Computed values

With mBJ, we obtain for AuAlS2 (I-42d) (remark: doubtful) a hole effective mass mh* harmonically averaged over directions of 1.490 m₀.
Calculations on TiSn2Se6 (#12) (uniaxial strain ∥ [010]: -1.2%) with HSE06+D3(BJ) yield a theoretical direct band gap of 1.021 eV.
Calculations on tritin tetroxide (#14) with r2SCAN+rVV10 (remark: without LO-TO splitting) yield a highest-frequency Γ mode without LO–TO splitting of 722 cm-1. Experimentally, Sn3O4 (monoclinic, P21/c) has a highest zone-centre phonon of 700 cm⁻¹ (film, 295 K, Raman).
With PET-OMAD-S (machine-learned potential), we obtain for NiAuIn4 (P4/mmm) a Debye temperature ΘD from the average sound velocity of 215.3 K.
Calculations on alpha-Sr2VO4 with mBEEF yield a magnetic moment of 0.1 μB/atom.
With HSE06, we obtain for CsRbOsO4 (#82) an electron band mass of 2.91 m₀.
With PBEsol, we obtain for Ir4Bi4TeSe3 (#146) a Debye temperature ΘD from the average sound velocity of 283.0 K.
With PBEsol, we obtain for LaIrAl3 (I4mm) (on the lattice of LaIrGa3) a wavenumber of the lowest-lying optical phonon at the Brillouin zone centre (negative if imaginary) of 67.09 cm-1.
Calculations on Ca4Au4Bi3As (Imm2) with PBEsol (remark: without LO-TO splitting) yield a highest-frequency Γ mode without LO–TO splitting of 208 cm-1.
Calculations on NaGeN (#186) with PBEsol yield an E_form of -0.2 eV/atom.
Calculations on HgCd2STe2 (#8) with HSE06 yield a theoretical VBM–CBM gap of 0.9 eV.
With r2SCAN+rVV10, we obtain for Mg3VO4 (#13) (-1.2% (100) biaxial strain) a magnetic moment of 0.0 μB/atom.
With r2SCAN, we obtain for Ba2CdH6 (#164) (lattice fixed to that of Ba2MgH6) (remark: without LO-TO splitting) a highest-frequency Γ mode without LO–TO splitting of 1237 cm-1.
With r2SCAN, we obtain for strontium orthosilicate (#139) a unit-cell edge length a of 3.705 Å, a cell length c of 12.24 Å, a ρ of 5.285 g/cc and an average distance from each atom to its closest neighbor of 2.028 Å. In experiments on Sr2SiO4 (phase not stated), the density is 4.5 g/cm³.
With PBEsol, we obtain for reidite (zirconium silicate) (+2.4% (001) biaxial strain, out-of-plane dimension fixed) a wavenumber of the lowest-lying optical phonon at the Brillouin zone centre (negative if imaginary) of 182.2 cm-1.
With rMS-RPBEl, we obtain for MoN2F4 (P-1) (+0.8% uniaxial strain along [100]) a largest single-site spin moment (m_max) of 1.744 μB.